Computed values

WGeSi(100) slab (Ibam, orthorhombic), film thickness 8.0 Å by DFT (LDA) -> work function 4.7 eV
MnZn (Pm-3m), (110) surface, 10.4 Å film by WC -> net magnetic moment 1.6 μB/atom
alpha-NiS (P6₃/mmc, hexagonal) by DFT (PBE) -> volume 13 Å³/atom; vs experiment: volume 13.60 Å³/atom (diffraction)
Al₇As₄Sb₃ (R3m, rhombohedral), neutral arsenic self-interstitial, 42-site supercell, all Δμ = 0 relative to the elemental phases by MACE-MPA-0 (machine-learned potential) -> formation energy 2.3 eV
FeB-type TiSi (Pnma, orthorhombic), antimony incorporated on the silicon sublattice, with 12.5% antimony by DFT (PBEsol) -> lattice constant a 6.521 Å, lattice constant b 3.698 Å, lattice constant c 5.018 Å, mean distance from the doped site to its 9 nearest neighbours 2.699 Å, change in volume per atom 4.355 %
Ta3N5, (001) film, about 10 Å thick by HSE06@PBE -> calculated smallest direct gap 2.573 eV
diamond-cubic Ge by DFT (LDA) -> density of states within about 0.4 eV of the Fermi level 0.039 states/eV per atom, highest zone-centre vibration of the computed cell 294.1 cm⁻¹
Zr₃Si₃N₈ (R3, rhombohedral), neutral oxygen in an interstitial position, 28-site supercell, all Δμ = 0 relative to the elemental phases by DFT (LDA) (remark: doubtful: it includes the strain energy of another functional's geometry) -> formation energy -2.2 eV
Al₂O₃(11-20) slab (R3m, rhombohedral), film thickness 4.5 Å by DFT (LDA) (remark: doubtful: it includes the strain energy of another functional's geometry) -> surface energy 1.9 J/m2; vs experiment: Al2O3 (phase not stated): mean surface energy 0.905 J/m² (face)
D022 VNi3 (I4/mmm), (100) surface, 7.0 Å film by DFT (PBEsol) -> mean distance to the nearest neighbour 2.392 Å, distance between the film's outermost nuclei 5.203 Å, shortest distance between two atoms 2.372 Å
In2O3 (Pbcn), (010) surface, 5.5 Å film by PBE0@PBE -> calculated smallest direct gap 2.711 eV; vs experiment: bulk In2O3 (Ia-3): band gap 2.6 eV
Hf₃WC₄ (R-3m, rhombohedral), neutral tungsten vacancy, 32-site supercell, all Δμ = 0 relative to the elemental phases by MACE-MPA-0 (machine-learned potential) -> formation energy 4.5 eV
In₂GaAl₂Sb₅(100) slab (Imm2, orthorhombic), film thickness 9.1 Å by DFT (PBE) -> electron affinity 3.9 eV
K2MgCl4 (I4/mmm), (100) surface, 12.3 Å film by DFT (PBEsol) -> ionization energy 6.2 eV
SnCSi₆(11-20) slab (R3m, rhombohedral), film thickness 11.2 Å by DFT (PBEsol) -> surface energy 0.9 J/m2
rock-salt YSe (Fm-3m), (001) surface, 8.5 Å film by DFT (PBEsol) -> work function 2.6 eV
AlAs (Cmc21), Hg substituting for Al, under -1% of biaxial strain in the (10-10) plane, 1 in 16 by DFT (PBEsol) -> lattice constant a 3.971 Å, lattice constant b 7.043 Å, lattice constant c 6.527 Å, mean distance from the doped site to its 4 nearest neighbours 2.592 Å, change in volume per atom 0.792 %
CuAl₄, (001) slab, t_film ≈ 12 Å, surface ∥ parent {311}_cubic by DFT (PBE) -> lattice constant a 2.836 Å, lattice constant b 9.197 Å, mean distance to the nearest neighbour 2.645 Å, height between the outermost atoms 10.32 Å
spinel CdIn₂O₄ (Fd-3m, cubic), neutral cadmium vacancy, 28-site supercell, all Δμ = 0 relative to the elemental phases by DFT (LDA) (remark: doubtful: it includes the strain energy of another functional's geometry) -> formation energy 6.2 eV
K, (001) slab, approximately 8 Å thick, with Cs on the outermost K sites by rSCAN -> work function 2.1 eV
La₂YScO₆ (Pm, monoclinic) by MACE-MPA-0 (machine-learned potential) -> formation energy -3.6 eV/atom
Nb3AsP2 (Imm2), (010) surface, 5.1 Å film by DFT (PBE) -> mean distance to the nearest neighbour 2.479 Å, distance between the film's outermost nuclei 3.621 Å, shortest distance between two atoms 2.389 Å
In₃AlGa₂P₃As₃(10-10) slab (P31m, trigonal), film thickness 12.3 Å by DFT (PBEsol) -> ionization energy 5.0 eV
TiBr₃Cl (C2, monoclinic) by PBE+D3(BJ) (remark: doubtful) -> mean electron effective mass 3.81 m_e
In₃P₂Sb (P3m1, trigonal), neutral phosphorus self-interstitial, +2% biaxial strain in the (0001) plane (cubic {111}), 24-atom supercell, referenced to the pure elements by PBE+D4 (remark: doubtful: it includes the strain energy of another functional's geometry) -> formation energy 1.8 eV
YAuZn₄ (P6/mmm, hexagonal) by DFT (PBE) -> bulk modulus 83 GPa
Si₃C₂Ge(110) slab (C222₁, orthorhombic), film thickness 9.1 Å by HSE03 -> calculated smallest direct gap 1.142 eV
SrFe₂As₂(101) slab (I4/mmm, tetragonal), film thickness 7.5 Å by PET-OMat-S (machine-learned potential) -> surface energy 0.9 J/m2
GeSi₂N₄ (R3m, rhombohedral), neutral silicon-on-germanium antisite (6-fold site), 28-site supercell, all Δμ = 0 relative to the elemental phases by RPBE (remark: doubtful: it includes the strain energy of another functional's geometry) -> formation energy -2.7 eV
PtNiCuAl₃ (P4mm, tetragonal) by DFT (r2SCAN) -> density of states within about 0.2 eV of the Fermi level 0.279 states/eV per atom
GeSiN₂O(010) slab (Cm, monoclinic), film thickness 9.0 Å by DFT (PBE) -> ionization energy 6.5 eV
Sr2BN2Br (R-3m), O substituting for Br, 1 in 4 by MACE-MPA-0 (machine-learned potential) -> substitution energy 0.5 eV